First-principles data

At the DFT (PBEsol) level, Ti₂GaAl (space group Pmmm, orthorhombic) shows an atomic volume of 15.4 Å³ per atom. At the DFT (PBE) level, Cs₃Bi (space group Fm3̄m, cubic) shows an atomic volume of 53.9 Å³ per atom. According to MACE-MPA-0 (machine-learned potential), Ge₃Si (space group P6₃mc, hexagonal) has an atomic volume of 22.6 Å³ per atom. At the PET-OMat-S (machine-learned potential) level, TiCrO₄ (space group Pmn2₁, orthorhombic) shows an atomic volume of 11.3 Å³ per atom. According to DFT (PBEsol), β-tridymite SiO₂ has an atomic volume of 17.4 Å³ per atom. When it is measured, the volume is 15.23 Å³/atom (diffraction). According to DFT (PBE), CoCu (space group P6̄m2, hexagonal) has an atomic volume of 11.5 Å³ per atom. According to SevenNet-0 (machine-learned potential), In2Ga3AlSb6 (space group Pm) has an atomic volume of 32.2 Å³ per atom. According to MACE-MPA-0+D3(BJ) (machine-learned potential), cubic perovskite YAlO3 (space group Pm-3m) has an atomic volume of 10.0 Å³ per atom. Measurements on YAlO3 (P63/mmc) find a volume of 12.34 Å³/atom (diffraction).